Computed values

crystal	space group	system	functional	result	observed
Pb<sub>4</sub>Zr<sub>3</sub>TiO<sub>12</sub>	Cm, #8	-	HSE06	unit-cell parameter a 11.70 angstrom; lattice constant b 11.59 angstrom; c 4.186 angstrom; ∠(a, c) of the conventional cell 91.15 degrees	-
Mg<sub>14</sub>SiSb	P-6m2, #187	point defect Li<sub>Mg</sub> (next to 10 Mg and 2 Sb), doped with 2.38% lithium	r²SCAN	unit-cell parameter a 6.229 angstrom; c 10.27 angstrom; mean dopant–neighbour distance over the 12 closest atoms 3.129 angstrom; ΔV<sub>atom</sub>/V<sub>atom</sub> -0.396 %	-
Ru3IrNiAl5	P4mm	Pt substituting for Ni, 1 in 4	r²SCAN	unit-cell parameter a 2.985 angstrom; c 14.73 angstrom; mean dopant–neighbour distance over the 14 closest atoms 2.750 angstrom; ΔV<sub>atom</sub>/V<sub>atom</sub> 0.917 %	-
LaPSe	Pnma, #62	-	r²SCAN	unit-cell parameter a 7.651 angstrom; lattice constant b 3.906 angstrom; c 9.787 angstrom	-
MgPb<sub>2</sub>S<sub>2</sub>Se	I4/mmm, #139	point defect Sb<sub>Se</sub>, 1 in every 5 substituted	r²SCAN	unit-cell parameter a 4.153 angstrom; c 17.45 angstrom; mean dopant–neighbour distance over the 6 closest atoms 2.975 angstrom; ΔV<sub>atom</sub>/V<sub>atom</sub> 0.632 %	-
ZrRhZnIn	F-43m, #216	-	r²SCAN	unit-cell parameter a 6.508 angstrom; density 9.022 g/cm3; average distance from each atom to its closest neighbor 2.818 angstrom; minimum atomic pair distance r<sub>min</sub> 2.818 angstrom	-
Cs<sub>2</sub>AgCl<sub>3</sub>	Pnma, #62	-	HSE06	unit-cell parameter a 13.44 angstrom; lattice constant b 4.634 angstrom; c 13.92 angstrom	a = 13.19, b = 4.57, c = 13.74 Å (diffraction, on the paper's own axes)
In4NP2As	P1	Ru substituting for In (site 3 of 4), 1 in 16	r²SCAN	unit-cell parameter a 4.114 angstrom; lattice constant b 6.967 angstrom; c 6.965 angstrom; mean dopant–neighbour distance over the 4 closest atoms 2.129 angstrom; ΔV<sub>atom</sub>/V<sub>atom</sub> -0.112 %	-
In<sub>2</sub>Al<sub>2</sub>N<sub>3</sub>As	Pm, #6	-	r²SCAN	unit-cell parameter a 6.065 angstrom; lattice constant b 3.437 angstrom; c 11.72 angstrom	-
MgGaAlO<sub>4</sub>	C2/m, #12	point defect Ge<sub>Ga</sub>, 1 in every 6 substituted	r²SCAN	unit-cell parameter a 9.366 angstrom; lattice constant b 2.835 angstrom; c 9.576 angstrom; mean dopant–neighbour distance over the 6 closest atoms 2.069 angstrom; ΔV<sub>atom</sub>/V<sub>atom</sub> 1.493 %	-
Ca<sub>3</sub>MoO<sub>6</sub>	R-3, #148	point defect Ta<sub>Mo</sub> (site 2 of 2), 1 in every 4 substituted	r²SCAN	unit-cell parameter a 9.385 angstrom; c 10.96 angstrom; mean dopant–neighbour distance over the 6 closest atoms 1.996 angstrom; ΔV<sub>atom</sub>/V<sub>atom</sub> 0.984 %	-
NiAsO4	I41md	-	r²SCAN	unit-cell parameter a 6.234 angstrom; c 5.712 angstrom; density 5.913 g/cm3; average distance from each atom to its closest neighbor 1.819 angstrom; mean interatomic distance between arsenic and its 6 nearest neighbouring atoms 1.852 angstrom	-